According to rigid-ion Morse (force field), rhombohedral Ba2SrSc4O9 [R-3m] has a volume of 14 Å³ per atom.
At the HSE12s level, hexagonal AuSn [P-6m2] (lattice parameters set to AuAl values) (remark: doubtful) shows a mean Fermi velocity of 11.08 10⁵ m/s.
According to r2SCAN meta-GGA, tetragonal LaFe2Ge2 [I4/mmm] (+1.6% uniaxial deformation along [100]) has a volume of 17 Å³ per atom.
At the HSE06 hybrid DFT level, tetragonal Pd5Au [P4/mmm] (remark: doubtful: it relaxed to a cell whose proportions differ from the given one's by over 8%) shows a bulk modulus of 169 GPa.
According to MACE-MPA-0 (machine-learned potential), L12 Pt3Sn [Pm-3m] (biaxial ε_∥ = -0.5%, (111) plane) has a volume of 17 Å³ per atom. Experimentally, unstrained Pt3Sn (Pm-3m) has a volume of 16.00 Å³/atom (diffraction).
According to BEEF-vdW, triclinic KYIn2I2Cl4 [P1] has a volume of 40 Å³ per atom.
According to HISS, tetragonal Mg2YNi2 [I4/mmm] has a volume of 18 Å³ per atom.
At the TM level, In2Al2AsP3 [P-4m2] shows a calculated smallest direct gap of 1.468 eV.
According to r2SCAN meta-GGA, tetragonal Au5AgGa [P4/mmm] has a volume of 18 Å³ per atom.
According to DFT-LDA, BeZnTe2 [R3m] (+1.5% biaxial strain in the (0001) plane) has an energy relative to the unstrained cell of 4.119 meV/atom and a mean in-plane stress, positive in tension of 1.811 GPa.
According to DFT (PBEsol), rhombohedral MgSiO3 [R32] has an elastic constant C33 of 452.8 GPa, an elastic constant C44 of 127.1 GPa, a Poisson's ratio (Hill average) of 0.250, a longitudinal speed of sound in a polycrystal of 9.992 km/s, a transverse speed of sound in a polycrystal of 5.766 km/s and an elastic Debye temperature of 926.0 K. In experiments on MgSiO3 (Pnma), the transverse speed of sound is 6.56 km/s (isotropic average of Brillouin elastic constants). In experiments on MgSiO3 (enstatite, Pbca), the Debye temperature is 731 K (from elastic constants, from room-temperature mean sound velocity). In experiments on MgSiO3 (orthorhombic), the Poisson's ratio is 0.216 (single crystal, 298 K, Hill average from single-crystal elastic constants, Brillouin scattering). In experiments on MgSiO3 (perovskite, Pnma), the longitudinal speed of sound is 11.1 km/s (298 K).
At the DFT (PBEsol) level, rhombohedral BeCd4S4Se [R3m] shows a formation energy of -0.6 eV per atom.
According to SCAN, hexagonal Sc3PtGa2Al3 [P-62m] has a formation energy of -1.0 eV per atom.
According to OFR2, TaV3 [Fm-3m] has a formation energy of 0.0 eV per atom.
At the vdW-DF-C09 level, tetragonal Hf2TiSiO8 [I-4m2] (remark: doubtful: it includes the strain energy of another functional's geometry) shows an energy of mixing from HfSiO4 and HfTiO4 in the I41/amd structure of 8.780 meV/atom.
According to Stillinger-Weber (force field), Cd3Hg2SeTe4 [R3m] (-2.4% biaxial strain in the (10-10) plane) has an energy relative to the unstrained cell of 9.141 meV/atom and a mean in-plane stress, positive in tension of -1.891 GPa.